Formula, Space group, Case, Theory, Result, measured
Rb2NaScF6, Fm-3m, -, PBE, volume per atom 17 A^3/atom, -
KMnCl3, Pnma, "double counting: following, kelvin: 600", "PBEsol+DMFT at 600 K, paramagnetic", "Eg (DMFT, paramagnetic) 4.5 eV; largest long-lived local moment along one axis in paramagnetic DMFT 4.9 μB; highest DMFT-calculated instantaneous local moment along the quantization axis 4.87 μB", -
NaTiS2, R-3m, "j: 0.0, double counting: fixed, kelvin: 600", "PBEsol+DMFT at 600 K with J = 0 eV and a fixed double counting, paramagnetic", mass enhancement m*/m from DFT+DMFT 1.4; γ_DMFT per f.u. 12.8 mJ/(mol K²); largest long-lived local moment along one axis in paramagnetic DMFT 0.3 μB; highest DMFT-calculated instantaneous local moment along the quantization axis 1.44 μB, -
BaIn2SnS6, C2/m, -, PBE, net magnetization 0.0 μB/atom, -
LuNbO4, P4/nbm, -, r²SCAN, ρ_calc 7.86 g/cm^3; energy relative to competing phases 12 meV per atom; cohesion energy 7.10 eV atom⁻¹, -
Ca2MgN2, I4/mmm, -, r2SCAN+rVV10, enthalpy of formation -0.8 eV atom⁻¹, -
Cu2Be, Pnma, nonmagnetic calculation, r²SCAN, bulk modulus B0 158 GPa, -
CoSe, P-3m1, -, r²SCAN, net magnetization 0.0 μB/atom, -
LiCoGe2O6, C2/c, -, r2SCAN+U, enthalpy of formation -1.8 eV atom⁻¹, -
alpha-Sr2VO4, -, -, r2SCAN+rVV10, volume per atom 13 A^3/atom, volume = 13.22 Å³/atom (diffraction)
CaAl2P2, P63/mmc, -, HSE06, calculated Eg 0.8 eV, -
BaMn(TeO3)2, R-3, -, r2SCAN+U, enthalpy of formation -1.6 eV atom⁻¹, -
Ba2YFe3O8, P4/mmm, -, r2SCAN+U, net magnetization 0.0 μB/atom, -
Cs2NaYBi2, P-4m2, -, r2SCAN+rVV10, ρ_calc 5.28 g/cm^3; energy relative to competing phases 29 meV per atom; cohesion energy 2.77 eV atom⁻¹, -
Rb2NiPdF6, P63/mmc, -, r2SCAN+U, net magnetization 0.0 μB/atom, -
Ir2OSe2, Pbcn, -, r2SCAN+rVV10, net magnetization 0.0 μB/atom, -
MnIrPt, I4mm, -, r²SCAN, ρ_calc 17.20 g/cm^3; energy relative to competing phases 157 meV per atom; cohesion energy 5.69 eV atom⁻¹; Fermi-level density of states 0.83 per eV per atom, -
CsCaIBr2, P4/mmm, -, PBE, calculated minimum direct band gap 4.33 eV, -
Ni6Al3Si, R3m, -, r²SCAN, net magnetization 0.0 μB/atom, -
Ho3NSe3, C2/c, -, r²SCAN, ρ_calc 7.41 g/cm^3; energy relative to competing phases -4 meV per atom, -
MgI2, Fd-3m, -, HSE06, calculated Eg 4.2 eV, -
KRe2N5, P31m, nonmagnetic calculation, r2SCAN+rVV10, bulk modulus B0 20 GPa, -
rock-salt SnTe, -, -, r2SCAN with spin-orbit coupling, "signed inversion gap at the r2SCAN level (positive if normal, negative if inverted) -0.09 eV", -
NaLi3GeO4, Ama2, -, PBE, calculated Eg 3.8 eV, -
KTa2O4Cl2F, I4/mmm, -, r2SCAN+rVV10, net magnetization 0.0 μB/atom, -
Na2Ca2(CO3)3, Amm2, -, PBE, net magnetization 0.0 μB/atom, -
FrRbV2F6, Fm-3m, -, r2SCAN+U, highest magnetic moment on any atom 2.32 μB; saturation magnetic polarisation Js 0.00 T; energy of the lowest non-ferromagnetic order relative to the ferromagnetic state -26 meV per magnetic atom, -
K3O(N3), P4/mbm, compare: mixture, RPBE, V_RPBE 23.77 A^3/atom; RPBE formation energy -0.400 eV atom⁻¹, -
C4H8PO4N3, P1, -, r2SCAN+D4, ρ_calc 1.72 g/cm^3; energy relative to competing phases 145 meV per atom, -
MoSe2, P63/mmc, -, HSE06+D3, volume per atom 19 A^3/atom, -
FeCo2Ir5, I4/mmm, -, r²SCAN, highest magnetic moment on any atom 3.24 μB; saturation magnetic polarisation Js 0.00 T; absolute value of the spin polarization at EF 0.0 %; energy of the lowest non-ferromagnetic order relative to the ferromagnetic state -116 meV per magnetic atom, -
Li4NiCr3O8, C2/m, -, r²SCAN, volume per atom 9 A^3/atom, -